Computed values

Q: What does GGA-PBEsol give for a (001)-oriented film of cadmium monoxide (CdO) (approximately 12 Å thick)?
A: The lattice constant a is 3.328 Å, the mean distance to the nearest neighbour is 2.343 Å and the height between the outermost atoms is 9.407 Å.

Q: What does GGA-PBEsol give for Al3AsSb2(010) (space group Imm2, #44) (film thickness 6.3 Å) (remark: doubtful: it includes the strain energy of another functional's geometry)?
A: The surface energy is 0.66 J/m2.

Q: What does GGA-PBEsol give for ZnCd3P8 (space group C222, #21) (remark: doubtful)?
A: The hole mass (harmonic mean over directions) is 0.634 m_e.

Task: estimate the GGA-PBEsol result for AlB2N2P(100) (space group Imm2, #44) (film thickness 3.8 Å).
Answer: mean distance to the nearest neighbour 1.528 Å, distance between the film's outermost nuclei 3.650 Å and shortest distance between two atoms 1.316 Å

Q: What does PET-OMat-S (machine-learned potential) give for rock-salt SnSe (space group Fm-3m)?
A: The volume is 27.8 Å³/atom.
Experiment gives it a volume of 27.27 Å³/atom (diffraction).

Task: estimate the HSE06 result for cuprite red copper oxide(111) (film thickness 9.8 Å).
Answer: computed band gap 1.89 eV
When bulk Cu2O (cuprite, Pn-3m) is measured, the band gap is 2.0 eV.

Q: What does HSE03 give for LaAuO2 (space group R-3m, #166)?
A: The computed smallest direct gap is 3.754 eV.

Q: What does LAK give for LaPd2Zn (space group P6_3/mmc, #194)?
A: The density of states within about 0.4 eV of the Fermi level is 0.421 states/eV per atom.

Q: What does EAM (force field) give for Fe2Co6PdPtNi6 (space group I-42m, #121)?
A: The volume is 11.5 Å³/atom.

Task: estimate the GGA-PBEsol result for GaAlAs2 (space group Pmn21).
Answer: lattice constant a 4.013 Å, lattice constant b 8.030 Å, lattice constant c 5.663 Å, density 4.487 g/cm³, mean distance to the nearest neighbour 2.453 Å and shortest distance between two atoms 2.451 Å

Q: What does LAK give for the (100) surface of Zn5S3SeTe (space group Imm2) (3.9 Å film)?
A: The computed band gap is 2.21 eV.

Q: What does RPBE give for PbSn4Te5(110) (space group I4/mmm, #139) (film thickness 9.7 Å)?
A: The ionization energy is 4.24 eV.

Task: estimate the LDA result for Ti2TaVGe4Si4 (space group C222, #21) (remark: doubtful: it includes the strain energy of another functional's geometry).
Answer: energy of mixing from TiTaGe2Si2 and TiVGe2Si2 in the F222 structure 1.469 meV/atom

Task: estimate the GGA-PBE result for Ga4Al2P3Sb3 (space group Cm, #8).
Answer: volume 25.1 Å³/atom

Q: What does PBE+D3(BJ) give for In2Ga2Se3Te (space group Pm, #6)?
A: The lowest optical phonon at the zone centre (negative if imaginary) is 42.05 cm⁻¹.

Q: What does MACE-MPA-0+D3(BJ) (machine-learned potential) give for a neutral W vacancy (site 3 of 3) in W2S3Se (space group P-6m2) (36-atom cell, from the pure elements)?
A: The formation energy is 4.33 eV.